Sc<sub>5</sub>Co<sub>2</sub>In<sub>4</sub> (space group Pbam, No. 55); SevenNet-l3i5 (machine-learned potential); formation energy -0.5 eV per atom
KMoPO5Cl (space group P4/nmm); HSE06 hybrid DFT; calculated energy gap between occupied and unoccupied states 2.549 eV
Cd₈SSeTe₆ (space group Cm), neutral V(Cd) defect (site 2 of 8), 32-atom cell, from the pure elements; mBEEF (remark: doubtful: it includes the strain energy of another functional's geometry); energy of formation 3.2 eV
Mg<sub>3</sub>Y<sub>3</sub>PtSi<sub>2</sub> (space group P-62m, No. 189), (10-10) surface plane, thickness t = 12.4 Å; r2SCAN meta-GGA; average nearest-neighbor distance 2.807 angstrom; geometric slab thickness excluding atomic radii 11.18 angstrom; minimum interatomic distance 2.691 angstrom
ZnN<sub>6</sub> (space group C2, No. 5); GGA-PBEsol; bulk modulus K 17 GPa
polar orthorhombic HfO<sub>2</sub> (space group Pca2<sub>1</sub>, No. 29), (110) surface plane, thickness t = 3.6 Å; GGA-PBEsol; surface formation energy 1.2 J/m^2
Mo<sub>3</sub>Ir (space group Pm-3n, No. 223), gold replacing molybdenum, 1-in-24 replacement; r2SCAN meta-GGA; lattice parameter a 4.975 angstrom; mean distance between the dopant and its 14 nearest neighbours 2.891 angstrom; volume change per atom 0.452 %
Li2ZrO3 (space group Cmmm), (010) surface, 9.5 Å film; DFT-LDA; calculated band-gap energy 3.6 eV; vs experimental value: bulk Li2ZrO3 (C2/c): smallest direct gap = 5.5 eV (powder, UV-vis diffuse reflectance)
CsRbAs3 (space group Fmmm), Sr substituting for Cs, 1 in 6; r2SCAN meta-GGA; lattice parameter a 9.278 angstrom; b 10.12 angstrom; c-axis lattice parameter 15.61 angstrom; mean distance between the dopant and its 8 nearest neighbours 3.544 angstrom; volume change per atom -4.318 %
YRh<sub>4</sub>Si<sub>2</sub> (space group P4<sub>2</sub>/mnm, No. 136), antimony replacing silicon, 1-in-8 replacement; r2SCAN meta-GGA; substitution energy 1.3 eV
scheelite-type ZrGeO<sub>4</sub>, lithium replacing germanium, 1-in-10 replacement; HSE06 hybrid DFT; calculated largest energy gap near the Fermi level 3.617 eV; calculated energy gap between occupied and unoccupied states 0.468 eV; net spin magnetization integrated over the cell 3 μB; max. atomic spin moment m<sub>s</sub> 0.585 μB
monoclinic Mo₂ReS₅Te (space group Cm, monoclinic); MS-PBEl; electronic density of states near the Fermi level (within about 0.4 eV) 0.328 states/eV per atom
MgY2F8 (space group C2/m), (001) surface, 12.9 Å film; GGA-PBEsol; ionization energy 8.0 eV
orthorhombic BeSiN2 (space group Pna21), Ti substituting for Si, 1 in 8; HSE06 hybrid DFT; substitution energy 0.5 eV
Ga4TeSe3 (space group Pmn21), neutral Te vacancy, 32-atom cell, from the pure elements; HSE06+D3(BJ) (remark: doubtful: it includes the strain energy of another functional's geometry); energy of formation 3.2 eV
Hf<sub>2</sub>IrAl<sub>8</sub> (space group P4/mmm, No. 123), neutral interstitial oxygen, 33 atoms/cell; N12; electronic density of states near the Fermi level (within about 0.4 eV) 0.354 states/eV per atom
Sc<sub>3</sub>RhPt<sub>3</sub> (space group R-3, No. 148), palladium replacing rhodium (14-fold site), 1-in-4 replacement; r2SCAN meta-GGA; electronic density of states near the Fermi level (within about 0.4 eV) 0.466 states/eV per atom
wolframite-type GaTaO4 (space group P2/c), Bi substituting for Ta, 1 in 8; SevenNet-l3i5 (machine-learned potential); substitution energy 7.7 eV
CoGaSn (space group F-43m); rev-vdW-DF2; electronic density of states near the Fermi level (within about 0.4 eV) 0.717 states/eV per atom
La<sub>6</sub>PSb<sub>5</sub> (space group C2/m, No. 12), (010) surface plane, thickness t = 20.3 Å; HSEsol; calculated band-gap energy 0.0 eV
Ti<sub>2</sub>PtPdGa<sub>2</sub> (space group P-6m2, No. 187), aluminum replacing gallium (next to 3 Pd, 2 Pt and 6 Ti), 1-in-12 replacement; MACE-MPA-0 (machine-learned potential); substitution energy -0.1 eV
SbAs<sub>3</sub>N<sub>4</sub>O<sub>4</sub> (space group P1, No. 1); r2SCAN meta-GGA; effective mass of electrons 0.52 m₀
CaRu<sub>2</sub>SiP (space group Fmm2, No. 42); r2SCAN meta-GGA; mean atomic volume 16 A^3/atom
TaRhCuGa (space group F-43m, No. 216), (110) surface plane, thickness t = 10.8 Å; r²SCAN+SOC (remark: doubtful: it includes the strain energy of another functional's geometry); surface formation energy 2.0 J/m^2